Relaxed structures from a DFT study of Ca on Nb's site in LiNbO3 (R3c)

They can include metastable forms and reference structures, such as a clean host or a free molecule. Learned potentials proposed many of the starting structures, and made any amorphous part.

A periodic cell (CaLi38Nb37O114, charge -3), relaxed in r2SCAN:
190
Lattice="7.7065 10.3818 4.6279 12.8441 -1.4831 -4.6279 -5.1376 11.8649 -4.6279" pbc="T T T"
Li 7.711 10.378 -9.172
O 8.488 8.879 -7.772
O 6.026 10.454 -7.772
O 8.621 11.799 -7.771
Li 5.184 8.878 -6.912
Li 10.269 8.936 -6.915
Li 7.679 13.317 -6.911
Nb 10.27 5.936 -6.236
Nb 2.586 10.384 -6.235
Ca 7.71 10.378 -6.221
Nb 10.279 14.816 -6.237
O 12.169 3.01 -5.366
O 9.275 4.561 -5.364
O 6.784 5.739 -5.362
O 11.949 5.737 -5.367
O 1.573 9.03 -5.367
O -0.898 10.202 -5.367
O 1.892 11.934 -5.364
O 12.194 11.895 -5.364
O 4.157 13.502 -5.362
O 11.968 14.642 -5.365
O 9.612 16.37 -5.368
O 11.863 17.924 -5.366
O 4.336 7.404 -5.331
O 9.599 7.441 -5.327
O 6.537 8.767 -5.301
O 11.973 8.944 -5.33
O 4.224 10.215 -5.325
O 9.692 10.169 -5.298
O 6.903 12.199 -5.3
O 9.313 13.48 -5.327
O 6.823 14.789 -5.331
Li 10.287 2.968 -4.606
Li 2.545 7.433 -4.584
Li 7.691 7.382 -4.615
Li 12.845 7.377 -4.584
Li 0.006 11.853 -4.606
Li 5.126 11.896 -4.616
Li 10.315 11.867 -4.627
Li 7.744 16.326 -4.584
Li 12.841 16.315 -4.606
Nb 5.24 8.876 -3.952
Nb 10.248 8.99 -3.953
Nb 7.646 13.27 -3.953
Nb 10.272 -0.009 -3.916
Nb 7.706 4.449 -3.929
Nb 12.889 4.45 -3.944
Nb -0.013 8.857 -3.944
Nb 2.578 13.346 -3.929
Nb 12.848 13.338 -3.93
Nb -2.565 13.354 -3.915
Nb 10.255 17.828 -3.945
Nb 15.426 17.789 -3.916
O 8.572 -0.162 -3.052
O 3.574 3.071 -3.055
O 8.692 3.1 -3.053
O 6.026 4.272 -3.051
O 11.186 4.276 -3.072
O 8.386 5.997 -3.053
O 13.563 5.977 -3.051
O 0.973 7.512 -3.05
O 11.346 7.525 -3.054
O 3.421 8.657 -3.056
O 0.689 10.42 -3.072
O 16.109 10.449 -3.055
O 3.579 11.985 -3.052
O 13.842 11.971 -3.051
O 0.918 13.169 -3.051
O 11.168 13.154 -3.053
O -1.847 14.903 -3.052
O 3.266 14.891 -3.051
O 13.524 14.866 -3.052
O 8.366 14.955 -3.056
O 11.259 16.44 -3.073
O 16.41 16.394 -3.052
O 3.451 17.615 -3.055
O 5.847 1.542 -3.043
O 10.954 1.561 -3.046
O 13.854 3.075 -3.049
O 3.256 5.939 -3.015
O -1.686 8.711 -3.049
O 8.588 8.723 -3.038
O 13.783 8.74 -3.014
O 5.84 10.447 -3.037
O -1.545 11.979 -3.046
O 8.706 11.966 -3.037
O 16.295 13.182 -3.044
O 0.991 16.41 -3.044
O 6.095 16.456 -3.014
O 8.597 17.648 -3.05
O 13.726 17.594 -3.046
O 10.966 19.35 -3.048
O 6.091 7.494 -2.936
O 11.02 10.415 -2.936
O 6.024 13.224 -2.936
Li 7.729 1.496 -2.3
Li 0.018 5.922 -2.297
Li 5.133 5.908 -2.272
Li 15.417 5.945 -2.298
Li 10.293 5.955 -2.346
Li 2.591 10.354 -2.346
Li 7.712 10.378 -2.286
Li 12.872 10.38 -2.272
Li 0.01 14.805 -2.301
Li 5.129 14.846 -2.271
Li 10.251 14.826 -2.346
Li 15.396 14.835 -2.3
Li 7.699 19.27 -2.298
Nb 0.023 2.959 -1.604
Nb 5.149 2.96 -1.611
Nb 10.322 2.987 -1.61
Nb 7.705 7.412 -1.603
Nb 12.786 7.419 -1.642
Nb 17.981 7.429 -1.605
Nb 2.611 7.461 -1.641
Nb 0.006 11.812 -1.61
Nb 5.146 11.867 -1.602
Nb 10.285 11.855 -1.604
Nb 15.417 11.867 -1.611
Nb 2.569 16.306 -1.611
Nb 7.736 16.254 -1.641
Nb 12.806 16.334 -1.61
Nb 5.131 20.746 -1.605
O 4.175 1.591 -0.756
O 1.722 2.803 -0.776
O 9.581 4.533 -0.754
O 1.57 6.062 -0.752
O 14.519 7.218 -0.753
O 17.267 8.978 -0.777
O 1.715 11.682 -0.754
O 17.09 11.709 -0.757
O 11.838 14.919 -0.755
O 1.87 17.835 -0.757
O 7.044 17.855 -0.752
O 4.146 19.353 -0.777
O 1.899 0.052 -0.741
O 6.827 2.8 -0.733
O 4.469 4.509 -0.734
O 6.744 6.038 -0.699
O 11.86 6.043 -0.717
O 4.251 7.224 -0.712
O 9.396 7.253 -0.739
O 1.884 8.954 -0.718
O 7.028 8.954 -0.714
O 12.174 8.959 -0.711
O 4.163 10.483 -0.739
O 9.286 10.498 -0.716
O 14.415 10.505 -0.734
O 19.561 10.507 -0.741
O 6.821 11.683 -0.715
O 11.954 11.712 -0.699
O 4.436 13.388 -0.699
O 9.577 13.4 -0.74
O 14.719 13.401 -0.733
O 1.59 14.935 -0.733
O 6.71 14.952 -0.712
O 4.25 16.122 -0.734
O 9.392 16.139 -0.718
O 1.675 20.576 -0.741
Li 7.723 4.442 0.011
Li 2.584 4.469 -0.01
Li 5.142 8.89 0.014
Li 10.285 8.897 0.014
Li 15.392 8.894 -0.01
Li 2.565 13.337 0.01
Li 7.707 13.348 0.014
Li 12.847 13.356 0.011
Li 5.157 17.774 -0.009
Nb 5.148 5.927 0.718
Nb 10.269 5.928 0.696
Nb 2.579 10.387 0.696
Nb 7.712 10.378 0.713
Nb 12.847 10.383 0.718
Nb 5.138 14.824 0.718
Nb 10.286 14.817 0.696
O 3.473 5.767 1.584
O 5.834 7.472 1.582
O 10.957 7.482 1.563
O 3.581 9.015 1.562
O 8.694 9.008 1.584
O 13.825 9.014 1.584
O 6.034 10.213 1.585
O 11.167 10.206 1.582
O 8.407 11.914 1.585
O 6.133 13.458 1.582
O 8.596 14.637 1.563
O 5.837 16.355 1.583
Li 7.705 7.402 2.334
Li 5.138 11.872 2.334
Li 10.292 11.862 2.335

A periodic cell (CaLi38Nb37O114, charge -1, atomic moments summing to 1.7 μB), relaxed in r2SCAN:
190
Lattice="7.7065 10.3818 4.6279 12.8441 -1.4831 -4.6279 -5.1376 11.8649 -4.6279" pbc="T T T"
Li 7.701 10.375 -9.18
O 8.489 8.881 -7.772
O 6.022 10.456 -7.754
O 8.601 11.789 -7.747
Li 5.131 8.881 -6.983
Li 10.292 8.902 -6.988
Li 7.672 13.308 -6.905
Nb 10.256 5.95 -6.22
Ca 7.697 10.346 -6.235
Nb 2.583 10.391 -6.221
Nb 10.266 14.831 -6.222
O 12.16 3.024 -5.351
O 6.821 5.736 -5.366
O 11.941 5.754 -5.353
O 4.492 7.503 -5.366
O 11.786 9.059 -5.364
O -0.909 10.203 -5.361
O 12.176 11.948 -5.367
O 9.603 16.394 -5.357
O 11.849 17.938 -5.353
O 9.278 4.567 -5.345
O 9.574 7.466 -5.326
O 6.483 8.652 -5.347
O 1.584 9.033 -5.345
O 4.233 10.229 -5.315
O 9.781 10.22 -5.341
O 1.876 11.936 -5.35
O 6.916 12.166 -5.291
O 4.139 13.492 -5.344
O 9.303 13.494 -5.315
O 11.953 14.671 -5.347
O 6.808 14.773 -5.316
Li 10.276 2.964 -4.602
Li 7.713 7.328 -4.582
Li 2.537 7.426 -4.579
Li 12.833 7.394 -4.579
Li -0.029 11.863 -4.64
Li 5.122 11.892 -4.625
Li 10.33 11.941 -4.577
Li 7.738 16.321 -4.578
Li 12.85 16.346 -4.638
Nb 7.638 13.265 -3.951
Nb 10.266 -0.007 -3.902
Nb 7.706 4.435 -3.91
Nb 12.839 4.448 -3.91
Nb -0.021 8.859 -3.944
Nb 12.85 13.347 -3.932
Nb -2.601 13.38 -3.926
Nb 2.578 13.355 -3.935
Nb 10.267 17.809 -3.913
Nb 15.441 17.789 -3.932
Nb 5.104 8.904 -3.838
Nb 10.281 8.895 -3.842
O 3.566 3.106 -3.057
O 8.357 6.023 -3.058
O 8.529 8.78 -3.118
O 5.86 10.447 -3.061
O 16.074 10.447 -3.052
O -1.567 12.001 -3.079
O 8.717 11.957 -3.052
O 3.444 17.62 -3.063
O 13.727 17.599 -3.082
O 8.568 -0.159 -3.04
O 5.831 1.551 -3.038
O 10.942 1.566 -3.032
O 8.682 3.091 -3.029
O 13.821 3.09 -3.023
O 6.021 4.288 -3.048
O 11.15 4.283 -3.049
O 3.243 6.004 -3.044
O 13.537 5.983 -3.037
O 0.969 7.519 -3.036
O 11.295 7.494 -3.047
O -1.692 8.705 -3.046
O 3.385 8.718 -3.044
O 13.728 8.72 -3.046
O 0.646 10.426 -3.042
O 3.557 11.988 -3.042
O 13.83 11.986 -3.048
O 0.889 13.187 -3.043
O 11.173 13.154 -3.047
O 16.29 13.183 -3.032
O -1.877 14.924 -3.049
O 3.253 14.893 -3.049
O 8.353 14.948 -3.048
O 13.539 14.887 -3.039
O 0.976 16.431 -3.042
O 11.257 16.448 -3.032
O 16.408 16.398 -3.045
O 6.091 16.47 -3.014
O 8.593 17.651 -3.048
O 10.952 19.356 -3.035
O 6.045 7.531 -2.924
O 10.996 10.384 -2.918
O 6.008 13.218 -2.939
Li 7.708 1.49 -2.3
Li -0.014 5.928 -2.289
Li 5.101 5.913 -2.283
Li 10.255 5.928 -2.3
Li 15.414 5.936 -2.286
Li 2.528 10.384 -2.311
Li 7.703 10.402 -2.252
Li 12.87 10.377 -2.268
Li 10.24 14.83 -2.342
Li 15.431 14.825 -2.293
Li -0.011 14.855 -2.315
Li 5.128 14.863 -2.276
Li 7.689 19.272 -2.294
Nb -0.008 11.902 -1.665
Nb -0.004 2.965 -1.6
Nb 5.137 2.974 -1.606
Nb 10.308 2.981 -1.59
Nb 2.548 7.416 -1.593
Nb 7.68 7.412 -1.593
Nb 12.848 7.416 -1.594
Nb 17.978 7.438 -1.597
Nb 5.122 11.899 -1.59
Nb 10.273 11.871 -1.586
Nb 15.41 11.872 -1.599
Nb 2.567 16.317 -1.615
Nb 7.726 16.257 -1.643
Nb 12.882 16.297 -1.644
Nb 5.124 20.764 -1.608
O 4.153 1.613 -0.759
O 1.7 2.813 -0.769
O 9.575 4.54 -0.754
O 9.384 7.275 -0.763
O 17.266 8.988 -0.763
O 1.871 17.848 -0.766
O 4.14 19.361 -0.782
O 1.884 0.065 -0.744
O 6.813 2.805 -0.724
O 4.459 4.531 -0.736
O 1.566 6.041 -0.721
O 6.735 6.059 -0.692
O 11.858 6.058 -0.717
O 4.224 7.244 -0.717
O 14.53 7.253 -0.729
O 1.849 8.951 -0.721
O 7.021 8.973 -0.726
O 12.169 8.957 -0.717
O 4.126 10.496 -0.745
O 9.27 10.514 -0.714
O 14.405 10.508 -0.729
O 19.552 10.516 -0.726
O 1.64 11.673 -0.749
O 6.801 11.69 -0.721
O 11.944 11.716 -0.698
O 17.08 11.707 -0.745
O 4.414 13.39 -0.684
O 9.581 13.423 -0.735
O 14.714 13.41 -0.719
O 1.578 14.951 -0.729
O 6.697 14.959 -0.708
O 11.857 14.986 -0.736
O 4.242 16.126 -0.73
O 9.391 16.154 -0.726
O 7.044 17.863 -0.749
O 1.669 20.588 -0.741
Li 2.578 4.454 0.016
Li 7.712 4.453 0.015
Li 5.129 8.904 0.022
Li 10.277 8.908 0.027
Li 15.407 8.916 0.02
Li 2.546 13.344 0.032
Li 7.692 13.353 0.019
Li 12.836 13.365 0.028
Li 5.158 17.785 -0.017
Nb 5.122 5.939 0.723
Nb 10.266 5.94 0.697
Nb 2.564 10.38 0.702
Nb 7.694 10.388 0.72
Nb 12.843 10.388 0.725
Nb 5.131 14.845 0.729
Nb 10.263 14.846 0.703
O 3.452 5.775 1.591
O 5.811 7.488 1.579
O 10.943 7.495 1.559
O 3.551 9.023 1.577
O 8.679 9.022 1.585
O 13.82 9.027 1.602
O 6.012 10.221 1.583
O 11.157 10.211 1.581
O 8.386 11.934 1.583
O 6.123 13.471 1.591
O 8.591 14.664 1.578
O 5.824 16.367 1.601
Li 7.695 7.411 2.322
Li 5.117 11.875 2.337
Li 10.28 11.877 2.326

A periodic cell (CaLi38Nb37O114, charge +1), relaxed in r2SCAN:
190
Lattice="7.7065 10.3818 4.6279 12.8441 -1.4831 -4.6279 -5.1376 11.8649 -4.6279" pbc="T T T"
O 5.957 10.399 -7.817
O 8.565 11.824 -7.806
O 8.495 8.903 -7.735
Li 10.328 8.851 -7.036
Li 5.145 8.862 -6.9
Ca 7.609 10.411 -6.371
Nb 10.275 14.872 -6.279
Nb 10.244 5.98 -6.238
Nb 2.586 10.392 -6.204
O 12.163 3.027 -5.369
O 9.274 4.602 -5.353
O 9.587 7.558 -5.363
O 12.171 11.955 -5.358
O 9.135 13.438 -5.44
O 6.807 14.737 -5.365
O 6.805 5.756 -5.322
O 11.918 5.807 -5.341
O 4.353 7.416 -5.327
O 6.567 8.823 -5.281
O 1.552 9.036 -5.344
O 11.75 9.087 -5.331
O -0.906 10.224 -5.336
O 4.242 10.231 -5.323
O 1.88 11.927 -5.332
O 4.15 13.471 -5.334
O 11.888 14.631 -5.323
O 9.571 16.361 -5.338
O 11.841 17.927 -5.347
O 9.356 10.534 -4.919
Li 10.292 3.028 -4.704
Li 10.405 12.15 -4.673
Li 7.719 7.434 -4.607
Li 12.867 7.439 -4.627
Li 2.549 7.451 -4.569
Li -0.019 11.87 -4.614
Li 12.841 16.32 -4.6
Li 7.713 16.496 -4.635
Li 4.879 11.848 -4.427
O 8.245 10.996 -4.103
Nb 12.865 4.514 -3.969
Nb 5.241 8.837 -3.951
Nb 7.694 13.709 -4.029
Nb 10.245 -0.017 -3.927
Nb 7.674 4.482 -3.947
Nb 0.008 8.919 -3.902
Nb 12.891 13.344 -3.899
Nb -2.593 13.369 -3.926
Nb 2.527 13.38 -3.908
Nb 10.299 17.798 -3.893
Nb 15.414 17.827 -3.905
Nb 10.334 8.836 -3.826
O 8.711 12.022 -3.188
O 6.115 13.072 -3.197
O 8.698 3.055 -3.062
O 13.876 3.145 -3.101
O 11.183 4.228 -3.071
O 3.415 8.66 -3.056
O 16.092 10.451 -3.054
O 11.157 13.114 -3.062
O 16.308 13.161 -3.061
O 6.166 16.414 -3.052
O 8.553 -0.174 -3.048
O 5.839 1.529 -3.01
O 3.574 3.076 -3.049
O 6.03 4.263 -3.042
O 3.242 5.936 -3.002
O 8.406 5.946 -3.005
O 13.547 6.008 -3.022
O 0.961 7.538 -3.046
O 11.293 7.464 -3.003
O 8.63 8.638 -3.004
O -1.684 8.72 -3.042
O 13.729 8.716 -3.032
O 5.789 10.423 -3.026
O 0.664 10.461 -3.009
O -1.626 11.996 -2.999
O 3.552 12.019 -3.029
O 13.828 11.969 -3.019
O 0.86 13.186 -3.026
O -1.889 14.897 -3.024
O 3.246 14.899 -3.036
O 13.535 14.88 -3.023
O 8.493 14.953 -2.983
O 0.973 16.42 -3.005
O 11.277 16.411 -3.041
O 16.405 16.427 -3.043
O 3.463 17.605 -3.028
O 8.602 17.628 -3.03
O 13.727 17.6 -3.02
O 10.961 19.322 -3.002
O 11.009 1.436 -2.917
O 6.113 7.477 -2.936
O 11.019 10.353 -2.89
Li 12.909 1.607 -2.665
Li 7.671 1.457 -2.299
Li 0.02 5.938 -2.308
Li 5.115 5.905 -2.262
Li 10.309 5.888 -2.263
Li 15.427 5.957 -2.298
Li 2.582 10.366 -2.333
Li 12.914 10.352 -2.262
Li -0.024 14.838 -2.28
Li 5.127 14.841 -2.276
Li 15.427 14.83 -2.322
Li 7.717 19.307 -2.285
Li 7.644 10.241 -2.207
Li 10.357 14.797 -2.249
Nb 10.162 2.969 -1.699
Nb 0 2.976 -1.622
Nb 5.119 2.961 -1.594
Nb 7.705 7.373 -1.57
Nb 12.877 7.423 -1.57
Nb 17.974 7.433 -1.599
Nb 2.615 7.481 -1.64
Nb 5.155 11.846 -1.606
Nb 10.39 11.829 -1.56
Nb -0.017 11.891 -1.601
Nb 15.428 11.861 -1.596
Nb 2.567 16.326 -1.583
Nb 12.825 16.337 -1.593
Nb 5.13 20.758 -1.591
Nb 7.698 16.39 -1.549
O 1.694 2.817 -0.78
O 1.535 6.102 -0.77
O 17.248 8.985 -0.798
O 9.281 10.508 -0.753
O 6.839 11.682 -0.751
O 4.499 13.43 -0.785
O 9.585 13.381 -0.793
O 4.127 19.38 -0.759
O 1.882 0.064 -0.747
O 4.151 1.596 -0.732
O 6.817 2.793 -0.723
O 4.452 4.507 -0.713
O 9.611 4.491 -0.727
O 6.73 6.012 -0.667
O 11.85 6.074 -0.715
O 4.24 7.225 -0.695
O 9.392 7.211 -0.693
O 14.543 7.236 -0.697
O 7.036 8.941 -0.726
O 1.882 8.987 -0.725
O 12.18 8.962 -0.707
O 4.156 10.522 -0.713
O 14.421 10.502 -0.721
O 19.536 10.524 -0.748
O 1.645 11.694 -0.708
O 11.999 11.73 -0.655
O 17.096 11.727 -0.724
O 14.736 13.409 -0.735
O 1.574 14.948 -0.7
O 11.84 14.93 -0.749
O 6.726 14.971 -0.748
O 4.25 16.145 -0.721
O 9.374 16.163 -0.695
O 1.865 17.846 -0.727
O 6.977 17.897 -0.707
O 1.666 20.58 -0.731
Li 2.53 4.499 -0.059
Li 7.716 4.435 0.049
Li 5.146 8.894 0.024
Li 10.282 8.896 0.026
Li 15.415 8.907 0.027
Li 2.606 13.341 0.005
Li 7.717 13.354 -0.019
Li 12.869 13.373 0.045
Li 5.105 17.814 0.038
Nb 5.154 5.926 0.727
Nb 10.279 5.934 0.733
Nb 2.563 10.379 0.714
Nb 7.723 10.382 0.715
Nb 5.149 14.846 0.712
Nb 10.277 14.824 0.704
Nb 12.873 10.362 0.757
O 8.585 14.634 1.542
O 3.461 5.76 1.63
O 5.816 7.469 1.597
O 10.974 7.46 1.603
O 3.558 9.016 1.577
O 8.713 9.013 1.572
O 13.844 8.991 1.605
O 6.039 10.193 1.576
O 11.175 10.195 1.585
O 8.403 11.912 1.581
O 6.131 13.461 1.556
O 5.821 16.374 1.611
Li 7.71 7.416 2.339
Li 5.146 11.864 2.311
Li 10.276 11.856 2.328
Li 7.708 10.423 4.595

A periodic cell (CaLi38Nb37O114, charge +3), relaxed in r2SCAN:
190
Lattice="7.7065 10.3818 4.6279 12.8441 -1.4831 -4.6279 -5.1376 11.8649 -4.6279" pbc="T T T"
O 5.947 10.395 -7.839
O 8.462 8.877 -7.719
O 8.54 11.763 -7.692
Li 7.757 13.448 -7.231
Li 10.29 8.862 -7.027
Ca 7.496 10.278 -6.336
Nb 10.282 14.878 -6.259
Nb 10.248 5.978 -6.213
Nb 2.615 10.389 -6.179
O 4.977 7.703 -5.529
O 6.259 8.457 -5.465
O 12.161 3.039 -5.351
O 6.868 5.722 -5.359
O 9.557 7.558 -5.358
O 12.148 11.958 -5.368
O 9.156 13.465 -5.398
O 6.801 14.713 -5.363
O 9.295 4.591 -5.339
O 11.932 5.802 -5.335
O 1.59 9.029 -5.316
O 11.727 9.096 -5.327
O -0.897 10.227 -5.338
O 4.28 10.263 -5.273
O 1.883 11.923 -5.32
O 4.141 13.466 -5.323
O 11.904 14.666 -5.307
O 9.571 16.372 -5.312
O 11.827 17.949 -5.34
O 9.325 10.535 -4.966
Li 12.878 16.372 -4.775
Li 10.293 3.004 -4.685
Li 10.371 12.125 -4.675
Li 12.853 7.436 -4.607
Li -0.036 11.892 -4.636
Li 7.703 16.504 -4.627
Li 7.72 7.313 -4.538
Li 2.374 7.417 -4.461
Li 4.894 11.909 -4.421
O 8.22 11.021 -4.163
Nb 12.862 13.242 -3.98
Nb 7.697 13.708 -4.01
Nb 15.476 17.793 -3.971
Nb 10.228 -0.001 -3.924
Nb 7.681 4.45 -3.923
Nb 12.815 4.494 -3.917
Nb -0.018 8.93 -3.902
Nb -2.653 13.356 -3.884
Nb 2.515 13.372 -3.902
Nb 10.275 17.803 -3.892
Nb 10.311 8.847 -3.829
Nb 5.088 8.933 -3.756
O 8.681 11.998 -3.189
O 6.103 13.104 -3.167
O 13.742 17.517 -3.186
O 3.573 3.121 -3.05
O 13.844 3.148 -3.053
O 3.234 6.039 -3.066
O 3.365 8.723 -3.067
O 8.572 8.661 -3.054
O 16.083 10.448 -3.056
O 11.167 13.138 -3.063
O 16.32 13.144 -3.051
O 6.174 16.42 -3.056
O 16.436 16.41 -3.052
O 3.466 17.595 -3.055
O 8.554 -0.17 -3.025
O 5.822 1.541 -3
O 8.693 3.04 -3.048
O 11.148 4.248 -3.048
O 6.031 4.27 -3.043
O 8.367 5.969 -3.016
O 13.529 6.008 -3.02
O 11.262 7.486 -2.995
O 0.95 7.552 -3.027
O -1.68 8.738 -3.021
O 13.72 8.711 -3.04
O 0.663 10.473 -3.005
O 5.875 10.47 -3.047
O -1.629 11.994 -3.003
O 3.558 12.022 -3.019
O 13.82 11.951 -3.029
O 0.848 13.187 -3.021
O 13.628 14.812 -3.048
O -1.922 14.899 -3.007
O 3.257 14.893 -3.047
O 8.487 14.966 -2.975
O 0.972 16.426 -3.033
O 8.587 17.645 -3.023
O 10.937 19.346 -3.009
O 10.997 1.457 -2.93
O 6.058 7.544 -2.938
O 10.988 10.381 -2.906
O 11.281 16.483 -2.949
Li 12.809 19.161 -2.631
Li 7.653 1.455 -2.283
Li -0.017 5.939 -2.29
Li 5.102 5.91 -2.276
Li 10.282 5.899 -2.255
Li 15.418 5.957 -2.291
Li 2.541 10.421 -2.27
Li -0.034 14.845 -2.338
Li 15.544 14.777 -2.312
Li 5.136 14.85 -2.296
Li 7.719 19.318 -2.28
Li 7.694 10.294 -2.174
Li 12.896 10.333 -2.248
Li 10.344 14.844 -2.23
Nb 13.003 16.136 -1.799
Nb 10.154 2.961 -1.669
Nb -0.013 2.973 -1.601
Nb 5.107 2.962 -1.576
Nb 2.544 7.408 -1.569
Nb 7.708 7.401 -1.564
Nb 12.87 7.431 -1.571
Nb 17.975 7.444 -1.607
Nb 10.401 11.847 -1.553
Nb 15.426 11.849 -1.591
Nb -0.024 11.855 -1.63
Nb 5.152 11.895 -1.583
Nb 2.587 16.302 -1.609
Nb 7.683 16.398 -1.551
Nb 5.137 20.79 -1.603
O 17.243 8.989 -0.796
O 4.485 13.44 -0.756
O 9.628 13.432 -0.788
O 1.894 17.842 -0.796
O 4.151 19.376 -0.779
O 1.666 20.585 -0.75
O 1.87 0.062 -0.718
O 4.127 1.62 -0.713
O 1.669 2.8 -0.729
O 6.808 2.794 -0.713
O 4.433 4.527 -0.723
O 9.602 4.496 -0.73
O 6.708 6.044 -0.694
O 1.552 6.052 -0.726
O 11.835 6.079 -0.724
O 4.217 7.249 -0.71
O 9.384 7.233 -0.701
O 14.527 7.245 -0.693
O 1.87 8.98 -0.734
O 7.042 8.968 -0.724
O 12.18 8.977 -0.706
O 4.153 10.527 -0.74
O 9.284 10.542 -0.743
O 14.422 10.5 -0.704
O 19.537 10.527 -0.733
O 1.627 11.69 -0.719
O 6.836 11.706 -0.74
O 12.003 11.745 -0.653
O 17.095 11.718 -0.724
O 14.734 13.398 -0.729
O 1.571 14.932 -0.724
O 6.727 14.976 -0.737
O 11.881 15.054 -0.733
O 4.257 16.138 -0.724
O 9.37 16.187 -0.705
O 6.981 17.911 -0.699
Li 2.542 4.448 -0.001
Li 7.706 4.45 0.033
Li 5.144 8.903 0.038
Li 10.283 8.918 0.027
Li 15.415 8.9 0.034
Li 20.508 8.912 -0.014
Li 2.612 13.34 0.011
Li 7.732 13.365 -0.002
Li 5.121 17.801 0.032
Li 12.87 13.38 0.081
Nb 5.142 5.928 0.718
Nb 10.289 5.944 0.731
Nb 2.559 10.378 0.713
Nb 7.718 10.404 0.727
Nb 5.16 14.861 0.725
Nb 10.264 14.852 0.707
Nb 12.883 10.359 0.769
O 3.453 5.764 1.636
O 5.799 7.477 1.582
O 10.972 7.471 1.599
O 3.552 9.021 1.568
O 8.714 9.032 1.576
O 13.842 9.009 1.644
O 6.032 10.213 1.573
O 11.173 10.207 1.596
O 8.405 11.941 1.589
O 6.142 13.477 1.571
O 8.605 14.667 1.574
O 5.825 16.389 1.619
Li 7.704 7.409 2.296
Li 5.139 11.869 2.308
Li 10.279 11.887 2.342
